* orthorhombic LiCuMnO2 [Pnma]: PBE+U lattice parameter along the a axis 5.989 Å, lattice constant b 3.026 Å, cell length c 12.43 Å
* monoclinic Hf8Si7Ge [C2/m]: PBEsol density of states within about 0.4 eV of the Fermi energy 0.452 states/eV per atom
* Co2NiSi6 [P-3m1]: optB88-vdW density of states within about 0.2 eV of the Fermi energy 0.249 states/eV per atom
* orthorhombic SnHgSeTe [Pmm2]: PET-MAD-S 1.6 (machine-learned potential) isotropic shear modulus μ (Hill approximation) 11.61 GPa, VRH-averaged elastic modulus E 30.26 GPa, Poisson's ratio (Voigt–Reuss–Hill average) 0.303, longitudinal wave speed c_L in a polycrystal 2.373 km s⁻¹, v_t (polycrystal) 1.261 km s⁻¹, Debye temperature Θ_D from the average sound velocity 135.2 K
* Pt2NiCu9 [P4/mmm], -1% biaxial strain in the (110) plane: LDA (remark: doubtful) density of states within about 0.4 eV of the Fermi energy 0.448 states/eV per atom
* orthorhombic TiTaNb2Co4 [Amm2], -1.6% uniaxial deformation along [001]: PBE density of states within about 0.2 eV of the Fermi energy 0.891 states/eV per atom
* tetragonal BST50 [P4mm]: GW (G₀W₀@PBE) calculated band gap 3.35 eV; vs experiment: Ba0.5Sr0.5TiO3 (alloy, Pm-3m): optical gap = 3.96 eV (film)
* Pb2Si4CGe5 [P3m1]: LDA density of states within about 0.4 eV of the Fermi energy 0.337 states/eV per atom
* trigonal niobium subcarbide [P-3m1], -1.5% uniaxial deformation along [11-20]: PBE density of states within about 0.2 eV of the Fermi energy 0.447 states/eV per atom, energy relative to the unstrained structure 2.802 meV/atom, uniaxial tensile stress (negative in compression) -4.329 GPa
* CuSn4AuBi4 [C2]: PBE density of states within about 0.2 eV of the Fermi energy 0.517 states/eV per atom
* B11 TiCu: LDA average volume per atom 13.2 Å^3/atom; vs experiment: volume = 14.22 Å³/atom (diffraction)
* monoclinic GaAlSb2 [Cm], +1.2% uniaxial deformation along [100]: PBEsol average volume per atom 29.1 Å^3/atom
* trigonal Ga4Se3S [P3m1], +5.4% shear deformation between [11-20] and [0001]: SevenNet-l3i5+D3(BJ) (machine-learned potential) energy relative to the unstrained structure 1.174 meV/atom, stress in shear 0.276 GPa
* monoclinic MoW3Te8 [Pm], -3.6% uniaxial deformation along [100]: LDA (remark: doubtful: the cells may differ in a second way, such as a distortion that only some of them made, so their differences needn't come from the stated change) density of states within about 0.4 eV of the Fermi energy 0.280 states/eV per atom
* orthorhombic NiVAs2 [Pmn21], -0.8% uniaxial deformation along [100]: PBE density of states within about 0.2 eV of the Fermi energy 0.524 states/eV per atom, spin polarisation near the Fermi level -48.66 %, max. atomic spin moment m_s 0.982 Bohr magnetons
* monoclinic CdZn3O4 [Pm], uniaxial ε_[010] = +2%, ε_⊥ = 0: HSE06@PBE calculated direct band gap 1.950 eV; vs experiment: CdZn3O4 (alloy, P63mc): band gap = 2.46 eV (film, near-band-edge luminescence)